Mg₃Cd₄HgTe₈ (Pm) by GLLB-SC → calculated minimum direct band gap 1.782 eV
purple plague (Al2Au) (Fm-3m) by r2SCAN (remark: without LO-TO splitting) → maximum zone-center phonon frequency (no LO-TO splitting) 263 cm⁻¹
h-BN (P6₃/mmc) by PBE → effective mass of electrons 0.52 m0
SnSi4C5 (R3m) by LAK (remark: doubtful: it includes the strain energy of another functional's geometry) → E_form 0.05 eV/atom
VFe₂Co (P4/mmm), -1.5% [100] uniaxial strain by PBEsol (remark: doubtful) → DOS within ~0.2 eV of E_F 1.014 states/eV per atom, average v_F 2.184 10⁵ m/s, spin polarisation in the vicinity of the Fermi level -60.36 %, maximum atom-resolved spin moment 1.768 μB, strain-induced change in total energy 1.532 meV per atom, uniaxial stress (tension positive) -2.736 GPa
GeAsSe, atomically thin sheet, isotropic in-plane strain of +3% by PET-MAD-S 1.6+D3(BJ) (machine-learned potential) → lowest optical phonon frequency at Γ (imaginary shown as negative) 34.19 cm⁻¹
YCo₉In₂ (P4/mbm) by PBE → E_form -0.06 eV/atom
ZnTe (F4̄3m), -4.5% [110] uniaxial strain by PBE0 → calculated band-gap energy 2.44 eV [experimental value: unstrained ZnTe (F-43m): band gap 2.26 eV (bulk)]
Mo2SSe3 (Imm2), -1% biaxial strain in the (010) plane by LDA → mean atomic volume 18.7 A^3/atom
Ba₂HgB₂O₆ (R3̄m), under 12 GPa by HSE06@PBE → calculated minimum direct band gap 3.661 eV
Cu₂TeS₄, atomically thin sheet by HSEsol (remark: doubtful: the step to a band edge, which was taken from another method's bands, may not hold here) → calculated minimum direct band gap 1.418 eV
CoNbAl₆ (C2/m), keeping the TiNbAl₆ lattice by PBE → DOS within ~0.2 eV of E_F 0.471 states/eV per atom
Sc₃P₂ (P4/m) by PBEsol → DOS within ~0.4 eV of E_F 0.844 states/eV per atom
Zn₆SSe₅ (Cm) by r2SCAN → orientationally averaged effective hole mass (harmonic average) 0.299 m0
fcc Ru by PBE → D(E_F) 1.113 states/eV per atom, average v_F 6.626 10⁵ m/s, Voigt–Reuss–Hill shear modulus 190.0 GPa, Hill Young's modulus E_H 473.0 GPa, elastic stiffness constant C11 476.9 GPa, elastic stiffness constant C12 224.4 GPa [experimental value: Ru (P63/mmc): shear modulus 168.6 GPa, Young's modulus 413.7 GPa (annealed)]
Y2Sc3Al2N7 (R3m), +1% biaxial strain in the (0001) plane by PBEsol → mean atomic volume 11.4 A^3/atom
CdZnO₂ (P3m1) by PBE0 → calculated band-gap energy 1.92 eV
monoclinic GaAlO₃ (C2/m) by LDA → shortest center-to-vertex distance in the Al coordination polyhedron 1.841 Å, longest center-to-vertex distance in the Al coordination polyhedron 1.987 Å
GaAl2N3 (P63mc) by LDA → relative energy taking the P3m1 atomic ordering with 17% unlike-species pairs as zero 1.084 meV per atom
Bi₂O₂Te (I4/mmm), keeping the Bi₂O₂Se lattice by PBEsol → Voigt–Reuss–Hill shear modulus 52.81 GPa, Hill Young's modulus E_H 138.0 GPa, elastic stiffness constant C11 190.6 GPa, elastic stiffness constant C12 118.2 GPa, elastic stiffness constant C13 83.06 GPa, elastic stiffness constant C33 144.0 GPa
GaP (F4̄3m), keeping the InP lattice by PBE+D3(BJ) (remark: without LO-TO splitting) → maximum zone-center phonon frequency (no LO-TO splitting) 267 cm⁻¹ [experimental value: unstrained GaP (zinc blende, F-43m): highest zone-centre phonon 367 cm⁻¹ (Raman spectroscopy)]
Ta₅Al₂C₃ (R3̄m) by SevenNet-l3i5 (machine-learned potential) → elastic stiffness constant C44 83.54 GPa, Poisson's ratio (Voigt–Reuss–Hill average) 0.324, longitudinal sound speed in the polycrystalline material 4.993 km/s, transverse acoustic velocity v_T in polycrystalline form 2.546 km/s, θ_D from the mean sound velocity 353.6 K
Sc3GaAlN5 (I4mm), -1.5% biaxial strain in the (001) plane by MACE-MPA-0+D3(BJ) (machine-learned potential) → mean atomic volume 10.3 A^3/atom
GeMn2O4 (Fd-3m) by SevenNet-l3i5 (machine-learned potential) (remark: not the ground state) → compression modulus 159 GPa [experimental value: GeMn2O4 (olivine, Pnma): bulk modulus 123 GPa (powder, 300 K, high-pressure synchrotron x-ray diffraction)]